PBE gives the (11-20) surface of BeGeAs2 (R3m) (3.9 Å thick layer) an ionization potential of 5.35 eV. rev-vdW-DF2 predicts that the (100) surface of Li2AgCd (F-43m) (4.6 Å thick layer) (remark: doubtful: it includes the strain energy of another functional's geometry) has a surface energy γ of 0.77 J m-2. PBE predicts that a 2D sheet of W2Mo2Se6TeS (remark: doubtful) has a conduction band minimum below the vacuum level of 3.83 eV. r2SCAN+D3(BJ) gives the (11-20) surface of Sb2InP3 (P-6m2) (4.6 Å film) a vacuum work function of 4.77 eV. PBEsol gives substitutional Sb on the Ge site (next to 4 Ge) in SnGe3 (P3m1) (1 out of 27) (remark: doubtful) a density of states within about 0.4 eV of the Fermi energy of 0.168 states/eV per atom. LDA predicts that a 2D sheet of 4H-lead diiodide (2 ML) has a computed minimum direct band gap of 2.342 eV. Experimentally, PbI2 (P63mc) has an optical gap of 2.58 eV (nanostructure, 3 layers, 3 nm, 4 K, exciton photoluminescence peak wavelength). PBEsol gives substitutional Cl on the O site in SrBi2O6 (P-31m) (1 out of 18) an a-axis length of 5.671 Å, a cell parameter along the c axis of 5.418 Å, an average bond length at the dopant site (2 nearest neighbors) of 2.703 Å and a volumetric strain based on volume per atom of 4.500 %. r2SCAN gives the (010) surface of Sc2GaN3 (Immm) (8.9 Å film) (remark: doubtful: it includes the strain energy of another functional's geometry) a surface energy γ of 1.09 J m-2. PBE gives the (100) surface of La4Y2O9 (C2/m) (13.5 Å thick layer) a computed minimum direct band gap of 1.948 eV. PBE gives In4AsSb2P (Pm) an average bond length from Sb to its 4 closest atoms of 2.824 Å and an average bond length from P to its 4 closest atoms of 2.660 Å. r2SCAN gives the (001) surface of V2B3 (Cmcm) (7.5 Å thick layer) a density of states within about 0.2 eV of the Fermi energy of 0.367 states/eV per atom. PBE gives In4PAs2Sb (Cmmm) a computed band gap of 0.00 eV. MACE-MPA-0 (machine-learned potential) gives MgCdSnGeO6 (R3) a G_Hill of 82.99 GPa, a Hill Young's modulus EH of 213.9 GPa, an elastic stiffness constant C11 of 303.7 GPa, an elastic stiffness constant C12 of 125.9 GPa, an elastic stiffness constant C13 of 104.1 GPa and an elastic stiffness constant C33 of 252.6 GPa. PBE gives a neutral In vacancy (site 2 of 3) in In3GaO6 (R3) (40-atom cell) a computed widest DOS gap near the Fermi level EF of 0.857 eV and a computed HOMO-LUMO gap of 0.068 eV. MACE-MPA-0+D3(BJ) (machine-learned potential) predicts that tetradymite-type Sb2SeTe2 (R-3m) has a formation energy per atom of -0.21 eV atom⁻¹. SevenNet-0 (machine-learned potential) gives tantalum mononitride (TaN) (P63/mmc) a cell volume per atom of 10.9 Å^3/atom. Experimentally, it has a volume of 9.89 Å³/atom (diffraction). rVV10 gives substitutional As on the Se site (next to 3 Nb) in NbWSe4 (P-6m2) (1 out of 16) a ΔE_sub of 1.56 eV. LDA gives the (010) surface of marcasite-type nickel diantimonide (6.4 Å thick layer) a density of states within about 0.2 eV of the Fermi energy of 0.900 states/eV per atom. PBEsol gives substitutional Zn on the In site (3-fold site) in GaInO3 (R3) (25% Zn doping) an a-axis length of 5.296 Å, a cell parameter along the c axis of 13.98 Å, an average bond length at the dopant site (3 nearest neighbors) of 1.968 Å and a volumetric strain based on volume per atom of -2.128 %. r2SCAN gives BaLaFe2O6 (Fm-3m) (remark: doubtful) a formation energy per atom of -2.47 eV atom⁻¹. r2SCAN gives substitutional Cl on the O site in rutile-type ruthenium oxide (1 out of 16) a density of states within about 0.4 eV of the Fermi energy of 0.589 states/eV per atom. MACE-MPA-0 (machine-learned potential) gives a neutral Si vacancy in Be2GeSiAs4 (I-4) (40-atom cell, from the pure elements) a defect formation energy of 2.70 eV. HSE06 gives Pb2HfTiO6 (P4mm) a computed band gap of 3.55 eV. PW91 gives the (010) surface of TaMo5 (Cmmm) (6.7 Å thick layer) (remark: doubtful: it includes the strain energy of another functional's geometry) a surface energy γ of 2.99 J m-2. SCAN predicts that substitutional P on the C site in 2H-silicon carbide (1 out of 24) (remark: doubtful: it includes the strain energy of another functional's geometry) has a ΔE_sub of 3.49 eV. PW91 predicts that substitutional Sn on the Ni site in pyrite-type nickel disulfide (25% Sn doping) has a density of states within about 0.4 eV of the Fermi energy of 0.717 states/eV per atom. r2SCAN+D4+SOC predicts that the (101) surface of Sr2Cu6P5 (I4/mmm) (12.2 Å thick layer) has a density of states within about 0.2 eV of the Fermi energy of 0.256 states/eV per atom. PBE+D3 predicts that substitutional Cd on the Mg site in AlB2-type magnesium diboride (1 out of 8) (remark: doubtful: it includes the strain energy of another functional's geometry) has a ΔE_sub of 2.13 eV. r2SCAN predicts that a (010) thin film of KO3Cl (approx. thickness 8 Å, Se instead of the outermost O) has a computed minimum direct band gap of 2.720 eV. LDA predicts that a neutral Y vacancy in YNi2Ge2 (I4/mmm) (relative to the pure elements, supercell of 25 atoms) (remark: doubtful: it includes the strain energy of another functional's geometry) has a defect formation energy of 4.80 eV. LDA predicts that the (100) surface of GeSiN2O (P21) (9.6 Å thick layer) (remark: doubtful: it includes the strain energy of another functional's geometry) has a surface energy γ of 1.84 J m-2. PBE gives the (11-20) surface of CdHgSSe (R3m) (8.6 Å thick layer) an ionization potential of 5.67 eV.